Simulation summary

Q: What does r2SCAN+rVV10 give for BaNaTeF [P4/nmm, tetragonal]?
A: The bulk modulus B is 37 GPa.

Task: estimate the r2SCAN, from the Fermi surface result for ε-titanium monoxide.
Answer: average plasma frequency ωp 1.91 eV

Task: estimate the PBEsol result for Ir2Sc7Te2 [Imm2, orthorhombic].
Answer: ΔEf -0.89 eV/atom

Q: What does r2SCAN+U give for V4O13P2 [P1, triclinic]?
A: The E(lowest collinear) − E(noncollinear) is 0.0 meV per magnetic atom, the noncollinear stabilization energy with the crystal structure held fixed is 0.0 meV per magnetic atom, the E(lowest coplanar or collinear) − E(noncoplanar) is 0.0 meV per magnetic atom, the stabilisation energy of the lowest-energy order found (collinear or non-collinear) with respect to the candidate's own magnetic order is 0.0 meV per magnetic atom, the m_net per magnetic atom (spins free to rotate) is 1.00 μB and the net magnetization after relaxing the spin orientations is 0.23 T.

Task: estimate the the Boltzmann equation for a metal (r2SCAN, scaled by Ziman's formula, with PBEsol's spin-orbit correction) result for BiAuCa [F-43m, cubic].
Answer: ρph(77 K) from Ziman's formula (r2SCAN, with any SOC correction) 8.99 uOhm cm

Q: What does Boltzmann equation in r2SCAN, with Ge's mass set to 300 give for antifluorite Mg2Ge [Fm-3m] (temperature: 300, grain: 50, mass of: Ge, mass: 300.0)?
A: The r2SCAN Boltzmann-transport lattice thermal conductivity κ_lat at 300 K, averaged over x, y and z, with the mass of one element artificially changed is 7.25 W/mK, the lattice thermal conductivity along the most conductive direction at 300 K (BTE, r2SCAN, atomic mass of one element changed) is 7.25 W/mK, the lattice thermal conductivity along the least conductive direction at 300 K (BTE, r2SCAN, one element's atomic mass modified) is 7.25 W/mK, the κ_lat anisotropy ratio (max/min) at 300 K from the r2SCAN phonon BTE with mass substitution on a single element is 1.00, the mean phonon thermal conductivity of the isotopically pure crystal at 300 K from the Boltzmann transport equation in r2SCAN, with the mass of one element altered is 7.88 W/mK and the average phonon linewidth-to-frequency ratio at 300 K from the r2SCAN Boltzmann transport equation with the mass of one element modified is 1.55 %.

Q: What does r2SCAN give for TaV3Ga2C2 [P3m1]?
A: The crystal density is 8.29 g/cm³, the formation energy with respect to competing phases is 19 meV/atom, the crystal binding energy relative to isolated atoms is 5.93 eV/atom and the density of states at the Fermi energy is 0.52 per eV per atom.

Task: estimate the r2SCAN result for Y2AgAl3 [Cm].
Answer: V/N 21.4 Å3/atom

Task: estimate the r2SCAN result for TiAlCa2O5 [Ima2, orthorhombic].
Answer: difference in reflectivity between polarization directions at a wavelength of 633 nm 8 points, imaginary part of the interband dielectric function averaged over 800–2500 nm 1.2, mean absorption cross section per unit volume of a small sphere in water at wavelengths from 700 to 1350 nm 14.64 μm² per μm³ and mean absorption cross section per unit volume of a small sphere in water at wavelengths from 400 to 700 nm 1.6 μm² per μm³

Task: estimate the r2SCAN result for Magnéli phase V5O9.
Answer: V/N 10.0 Å3/atom
In the lab, it shows a volume of 9.99 Å³/atom (diffraction).

Task: estimate the a photodiode's simulation (drift-diffusion, with HSE06's gap and carriers and r2SCAN+rVV10's spectrum) result for SnRhS [P2_1/c, monoclinic].
Answer: PD bandwidth 8.98 GHz, bandwidth-efficiency product (BEP) 8.98 GHz, saturation current density J_sat 977.8 A/cm² and photodiode quantum efficiency (QE) at 980 nm 100 %

Q: What does r2SCAN give for GaTm2Ge [P2_1/m, monoclinic] (remark: 4f moments left out)?
A: The magnetic moment is 0.00 Bohr magnetons per atom.

Task: estimate the r2SCAN result for the (1 1 6) surface plane of Ga2AgAsSe2 [I-4m2, tetragonal].
Answer: surface energy 0.43 J/m²

Task: estimate the r2SCAN result for the (2 1 1) surface plane of InMg2AgTe4 [I-42m, tetragonal].
Answer: surface energy 0.43 J/m²

Task: estimate the HSE06 result for RhGdTe [Pnma, orthorhombic].
Answer: calculated Eg 0.00 eV

Task: estimate the r2SCAN's bands fitted to HSE06's (with spin-orbit coupling) result for AgCsTe3 [C2/c, monoclinic].
Answer: Eg used (HSE06+SOC) 0.70 eV